Computed values

PET-OMat-S (machine-learned potential) predicts that Zr6FeIn5 (Immm) has a min. optical phonon freq. at Γ (imag. as negative) of 52.47 cm^-1.

HSE06 hybrid DFT predicts that FePtNi14 (Amm2) (-0.75% biaxial strain in the (100) plane) has a DOS near EF (about ±0.4 eV) of 0.276 states/eV per atom, a spin polarisation in the vicinity of the Fermi level of -18.95 % and a maximum atom-resolved spin moment of 3.334 μB.

DFT-LDA gives SrAu2Sn2 (P4/nmm) (remark: doubtful) a DOS near EF (about ±0.2 eV) of 0.402 states/eV per atom.

HSE06 hybrid DFT predicts that CaRh3Ge2 (P6/mmm) (-2% uniaxial strain along [0001]) has a calculated bandgap of 0.00 eV.

r2SCAN meta-GGA gives Bi2O2Se (I4/mmm) (+1.5% shear strain between [001] and [100]) a CBM effective mass of 0.19 m0. When unstrained Bi2O2Se (I4/mmm) is measured, the electron mass is 0.13 m_e (in the basal plane, Shubnikov-de Haas oscillations).

rVV10 predicts that C28H16N2 (C2/c) (at 4.5 GPa) (remark: without LO-TO splitting) has a highest Γ-point phonon frequency of 3197 cm^-1.

GGA-PBEsol predicts that La3CuSiSe7 (P6_3) has a harmonic average of the effective mass of holes over crystal directions of 0.796 m0.

HSEsol predicts that La2Pt8NiPd (P6/mmm) (+2% biaxial strain in the (10-10) plane, other dimensions held) has a DOS near EF (about ±0.4 eV) of 0.560 states/eV per atom.

SevenNet-0 (machine-learned potential) gives Sc2VAsO8 (Amm2) a B0 of 78 GPa.

r2SCAN meta-GGA predicts that Rb3RhO4 (I4/mmm) (-1% uniaxial strain along [100]) has a net magnetic moment μ of 0.25 μB per atom.

GFN1-xTB (tight binding) predicts that Ru9Pt (P-6m2) has a B0 of 188 GPa.

SevenNet-0 (machine-learned potential) gives Hf3ZrFe4 (I4/mmm) (I4/mmm order with 50% unlike pairs) a max. Γ phonon freq. (computed cell) of 198.3 cm^-1 and an energy relative to the P4/mmm ordering of -1.209 meV per atom.